TiMn2Fe5 (I4/mmm)
functional: DFT (r2SCAN)
remark: doubtful: it relaxed to a cell whose proportions differ from the given one's by over 8%
cell volume per atom: 13 Å^3/atom

IrSF (#156)
functional: PET-MAD-S 1.6+D3(BJ) (machine-learned potential)
bulk modulus K: 52 GPa

C3H5AuClN (#11)
functional: r²SCAN+D3(BJ)
a-axis length: 4.328 Å
lattice parameter b: 6.184 Å
lattice constant c: 9.935 Å
density ρ: 3.609 g/cc
mean nearest-neighbor separation: 1.285 Å
β angle of the conventional unit cell: 95.73 degrees
experimental value: a = 4.463, b = 6.301, c = 10.063 Å (single crystal, 203 K, single-crystal X-ray diffraction, on the paper's own axes)

stannite Cu2HgSiTe4 (#121), at 4 GPa
functional: r²SCAN0
computed min. direct gap: 1.797 eV

TiV2Co (#71)
functional: DFT-PBEsol
aggregate shear-wave velocity V_S: 3.202 km s⁻¹
elastic Debye temperature θ_D: 457.8 K

inverse Heusler Fe2CoGe, +2% biaxial strain in the (110) plane
functional: DFT (LDA)
net magnetic moment μ: 1.2 μB per atom
experimental value: unstrained Fe2CoGe (F-43m): saturation moment per atom 1.35 μB (polycrystal, 5 K, SQUID magnetometry at 5 T)

UCd2O5 (#15), +3% biaxial strain in the (001) plane, other dimensions held
functional: HISS+SOC
computed min. direct gap: 4.506 eV

Zr2Ti3Ge4 (#14)
functional: DFT-PBEsol
DOS near E_F (about ±0.4 eV): 0.612 states/eV per atom